According to HSE, the (11-20) face of rhombohedral GeSiSn2 (R3m) (hydrogen-terminated film, 8.7 Å thick) has a theoretical band gap of 1.5 eV. According to RPBE, ReO3-type O3W has a mean atomic volume of 14 Å³/atom. When O3W (P21/c) is measured, the volume is 13.24 Å³/atom (diffraction). At the r2SCAN+D3(BJ)+SOC level, a substitutional As impurity at the S site (next to 1 Ge and 2 Sn) in monoclinic GeS3SeSn (C2/m) (substitution level 1/12) (remark: doubtful: it includes the strain energy of another functional's geometry) shows an energy of substitution of 1.9 eV. According to GGA-PBE, Ta3CN2 (Amm2) has a mean atomic volume of 12 Å³/atom. According to DFT-LDA, a 2D slab of trigonal HfO2 (P-3m1) (1 monolayer) has an E_f of -3.6 eV per atom. At the DFT-LDA level, a neutral Cr vacancy (site 2 of 3) in Cr2S3 (R-3) (30-atom cell) (remark: doubtful: the moment doesn't fit the electron count, so bands are partly filled on this k-mesh) shows a total spin magnetic moment of the cell of 1.649 Bohr magnetons and a maximum spin magnetic moment on a single atom of 2.000 Bohr magnetons. According to DFT-LDA, the (11-20) surface of GaAlNAs (P3m1) (7.0 Å film) (remark: doubtful: it includes the strain energy of another functional's geometry) has an E_surf of 0.3 J/m2. At the DFT-LDA level, a substitutional Ni impurity at the Co site in trigonal Co2Pd (P-3m1) (substitution level 1/18) shows an energy of substitution of 0.0 eV.